Computed values

We ran Boltzmann equation in r2SCAN on CoPtF6 (cobalt platinum fluoride) (space group #148) and found that its fractional contribution of intermode tunnelling to κph at T = 300 K from the phonon Boltzmann equation in r2SCAN is 3.00 % and its mean relative phonon linewidth at 300 K (BTE, r2SCAN) is 2.40 %.
We ran AMSET without the carriers' screening of phonons (r2SCAN's bands fitted to HSE06's, with spin-orbit coupling) on TlYTe2 (thallium yttrium telluride) (space group #166) and found that its polar optical phonon (POP) fraction of intrinsic electron scattering at 900 K is 97 %, its ratio of the maximum n-type power factor along the best axis to the worst-axis power factor at the same carrier concentration (AMSET, 900 K) is 16.7, its AMSET power factor at 900 K and optimal electron doping along the most favourable axis is 24.5 μW/(cm K²), its electrical conductivity σ calculated with AMSET for 10¹⁹ cm⁻³ electron doping at 900 K is 10 S/cm and its μn from AMSET at 900 K and 10¹⁹ electrons/cm³ is 6 cm² V⁻¹ s⁻¹.
When Cu3ZnV4O14 (copper zinc vanadium oxide) (space group #1) (element: Cu) is calculated with PBEsol+U+V (U and V by linear response), the fundamental gap from Hubbard-corrected PBEsol (PBEsol+U+V) is 2.99 eV.
We ran HSE06 with spin-orbit coupling where it matters, over all directions on CaZn2As2 (calcium zinc arsenide) (space group #164) (carriers: electrons) and found that its effective mass of electrons is 0.20 m₀.
We ran r2SCAN with independent particles and HSE06's gap, where absorption reaches 1 per μm on Ga2Al4O9 (gallium aluminum oxide) (space group #12) (remark: by direct transitions alone, 0.17 eV above the indirect gap) and found that its optical absorption edge taken at α = 1 μm⁻¹ is 5.72 eV.
When Pt3Bi4Te2 (platinum bismuth telluride) (space group #157) is calculated with r2SCAN, for the best-conducting or the mean polarisation (remark: above a zero of ε1 at 9.59 eV that is too damped to count), the energy of the first plasmon for the polarisation of highest conductivity or averaged over polarisations is 17.76 eV.
When Ba4SbCl5 (space group #71) is calculated with HSEsol, the magnetic moment is 0.0 Bohr magnetons per atom.
When Li4TeO5 (space group P-1) is calculated with r2SCANh, the theoretical min. direct gap is 5.02 eV, the theoretical Eg^SOC is 4.84 eV, the density is 4.33 g/cm^3 and the E_hull (compound itself excluded from the hull) is -45 meV atom⁻¹.
We ran DFT (r2SCAN) on Al2SiTe (space group #33) and found that its volume is 26 Å³ per atom.
We ran DFT (r2SCAN) on a (112)-oriented surface of Ba-Au-Sn compound BaAuSn3 (space group #107) and found that its surface energy σ is 0.5 J/m².
We ran DFT (r2SCAN) on the (31-42) surface of skutterudite Sn3Ir2S3 (space group R-3) and found that its surface energy σ is 1.1 J/m².
When the Ti-In compound Ti2In (space group #194) (without spin polarization) is calculated with DFT (r2SCAN), the volume is 18 Å³ per atom.
When Zn2Sn2Sb3P (space group #5) (temperature: 300, mass of: P, mass: 121.8) is calculated with Boltzmann equation in r2SCAN+rVV10, with P's mass set to 121.8, the directionally averaged κL at 300 K from the r2SCAN phonon BTE with one element's mass altered is 11.12 W/(m·K), the largest eigenvalue of κ_lat (r2SCAN, phonon BTE, T = 300 K, one element's mass altered) is 11.40 W/(m·K), the lowest directional κL at 300 K (r2SCAN, phonon BTE, mass of one element altered) is 10.80 W/(m·K), the lattice thermal conductivity anisotropy κ_max/κ_min at 300 K with one element's mass changed (BTE, r2SCAN) is 1.06, the isotopically pure average lattice thermal conductivity at 300 K (r2SCAN, BTE, one element's mass changed) is 11.34 W/(m·K) and the mean fractional linewidth ⟨Γ/ω⟩ at T = 300 K from the phonon BTE (r2SCAN, one element assigned a different mass) is 0.85 %.
We ran DFT (r2SCAN) on Al11Se16 (space group P-4m2) and found that its magnetic moment is 0.0 Bohr magnetons per atom.
When β-indium monoselenide (space group #194) is calculated with DD-RSH-CAM with spin-orbit coupling, the theoretical VBM–CBM gap is 1.5 eV. In the lab, InSe (P63/mmc) shows a band gap of 1.27 eV (300 K, optical absorption).
When Zn2GeSiP4 (space group I-4) is calculated with r2SCANh, the volume is 19 Å³ per atom.
We ran G₀W₀@r2SCAN on the V-Al-Sn compound V4AlSn (space group #156) (start: r²SCAN) and found that its hot-electron lifetime at 2 eV (G0W0) is 5.4 fs, its G₀W₀ IMFP for 2 eV electrons is 0.71 nm, its τh at 2 eV (G₀W₀) is 3.3 fs, its G0W0 hole inelastic mean free path at 2 eV is 0.6 nm and its G₀W₀ IMFP for 5 eV electrons is 0.4 nm.
We ran DFT (r2SCAN) on the (103) surface of Mo2Be (space group I4/mcm) and found that its surface energy σ is 3.3 J/m².
When Ca2In2O5 (calcium indium oxide) (space group #62) is calculated with hybrid DFT (HSE06), the highest principal lattice thermal conductivity at 300 K from the Peierls–Boltzmann equation with the HSE06 hybrid functional is 4.36 W/(m·K).
When GdMgScO4 (gadolinium magnesium scandium oxide) (space group #62) is calculated with DFT (r2SCAN), the volume is 12 Å³ per atom.
When sodium ozonide (space group #44) is calculated with r2SCAN+U, for one domain at 0 K, the unsigned longitudinal piezoelectric modulus d in the c direction is 20.5 pC/N.
We ran ensemble Monte Carlo (on r2SCAN's valleys corrected by HSE06) on Cu2ZnSiSe3S (space group #8) and found that its electron drift velocity at 20 kV/cm is 1.392 10⁷ cm/s.
When zinc aluminate spinel (space group #227) is calculated with G0W0 with spin-orbit coupling, the theoretical VBM–CBM gap is 7.2 eV.
When a (001)-oriented surface of Li3Sr3Ni4N4 (lithium strontium nickel nitride) (space group #71) (without spin polarization) is calculated with DFT (LDA), the workfunction is 2.4 eV.
When In2Te2Se (space group #9) is calculated with hybrid DFT (HSE06), the theoretical VBM–CBM gap is 1.7 eV.
We ran DFT (r2SCAN) on a (11-21)-oriented surface of Sr-Rh-Bi compound Sr2Rh12Bi7 (space group #174) (remark: perhaps lowered by a distortion) and found that its surface energy σ is 1.0 J/m².
When ZrSb (space group P213) is calculated with r2SCAN+rVV10, with independent particles, the k (film, λ = 193 nm) is 2.62, the refractive index n of the film at 193 nm is 1.55 and the film thickness required to reach an optical density of 3 at 193 nm is 41 nm.
When germanium selenide (space group #160) is calculated with DFT (r2SCAN), the formation energy is -0.2 eV atom⁻¹. Experiment gives GeSe (Pnma) a formation enthalpy of -50.3 kJ/mol (298.15 K).
When BaLa2O2 (barium lanthanum oxide) (space group #139) (without spin polarization) is calculated with DFT (r2SCAN), the formation energy is -2.4 eV atom⁻¹.
We ran DFT (r2SCAN) on the (001) surface of Ca2Ge2As3P (space group C2) (remark: perhaps lowered by a distortion) and found that its surface energy σ is 0.6 J/m².
We ran hybrid DFT (HSE06) on BaCa2O3 (barium calcium oxide) (space group #164) and found that its theoretical min. direct gap is 4.07 eV.
We ran DFT (r2SCAN) on Ti5FeSb2 (space group I4/mcm) and found that its formation energy is -0.4 eV atom⁻¹.